First-principles data

* gallium antimonide-I: PET-OMAD-S (machine-learned potential) (remark: without LO-TO splitting) top optical phonon 215 cm-1; vs measured: highest zone-centre phonon 226 cm⁻¹ (by Raman scattering, on a bulk sample)
* B2PN, freestanding sheet, -3% in-plane biaxial strain: r2SCAN (remark: without LO-TO splitting) top optical phonon 1393 cm-1
* KMgScN2 (P-4m2, #115), +1.6% [001] uniaxial strain: PET-OMAD-S+D3(BJ) (machine-learned potential) (remark: without LO-TO splitting) top optical phonon 526 cm-1
* fluorite magnesium fluoride (Fm-3m, #225), -3% [110] uniaxial strain: PBE (remark: without LO-TO splitting) top optical phonon 388 cm-1; vs measured: unstrained MgF2 (rutile, P42/mnm): highest zone-centre phonon 511.2 cm⁻¹ (single crystal, 300 K, Raman spectroscopy)
* LiRuCd2 (Fm-3m, #225), fixed LiRuIn2 cell: PBE (remark: without LO-TO splitting) top optical phonon 311 cm-1
* TaMoIr2 (P4/mmm, #123): PBEsol (remark: without LO-TO splitting) top optical phonon 233 cm-1
* Mn3AgZn4 (Cmmm, #65): SevenNet-l3i5 (machine-learned potential) (remark: without LO-TO splitting) top optical phonon 243 cm-1
* HfOs (Pm-3m, #221): MACE-MPA-0 (machine-learned potential) (remark: without LO-TO splitting) top optical phonon 138 cm-1
* ordered MgSn0.5Si0.25Ge0.25O3 (R3, #146): rigid-ion Morse (force field) (remark: without LO-TO splitting) top optical phonon 857 cm-1
* CoNiAl2 (Fm-3m, #225): MACE-MPA-0 (machine-learned potential) (remark: without LO-TO splitting) top optical phonon 332 cm-1
* Cu2In3 (C2/m, #12): PBEsol (remark: without LO-TO splitting) top optical phonon 187 cm-1
* BP (boron phosphide), freestanding sheet: PBE (remark: without LO-TO splitting) top optical phonon 957 cm-1
* ordered Sc0.5In0.5N (P4/mmm, #123), +3.6% [110] uniaxial strain: LDA (remark: without LO-TO splitting) top optical phonon 540 cm-1
* Ni2AuAg (P2/m): EAM (force field) (remark: without LO-TO splitting) top optical phonon 231 cm-1
* Zr7P4O8 (P-1, #2): SevenNet-l3i5 (machine-learned potential) (remark: without LO-TO splitting) top optical phonon 617 cm-1
* Zn2Sn2C3 (R3m): SevenNet-l3i5 (machine-learned potential) (remark: without LO-TO splitting) top optical phonon 685 cm-1
* zinc-blende indium antimonide (F-43m, #216), +3% biaxial strain parallel to (001), zero out-of-plane strain: LDA (remark: without LO-TO splitting) top optical phonon 165 cm-1; vs measured: unstrained InSb (F-43m): highest zone-centre phonon 179.5 cm⁻¹ (300 K, THz-TDS and far-FTIR reflectivity)
* GaBNP (P3m1, #156): r2SCAN (remark: without LO-TO splitting) top optical phonon 870 cm-1
* Sn (P63/mmc): LDA (remark: without LO-TO splitting) top optical phonon 197 cm-1; vs measured: Sn (β-Sn, I41/amd): highest zone-centre phonon 132.5 cm⁻¹ (Γ5 mode, neutron scattering)
* ordered Sn0.5Ge0.5Se (R3m, #160): PBE (remark: without LO-TO splitting) top optical phonon 173 cm-1
* Cu2AuAl (Fm-3m, #225), at 5 GPa: r2SCAN (remark: without LO-TO splitting) top optical phonon 257 cm-1
* hexagonal close-packed titanium, +3.6% shear deformation between [0001] and [1-100]: MEAM (force field) (remark: without LO-TO splitting) top optical phonon 259 cm-1
* ordered InAs0.25Sb0.75 (P-4m2, #115): PET-OMAD-S (machine-learned potential) (remark: without LO-TO splitting) top optical phonon 194 cm-1
* CSi3 (P3m1, #156): PET-OMAD-S (machine-learned potential) (remark: without LO-TO splitting) top optical phonon 698 cm-1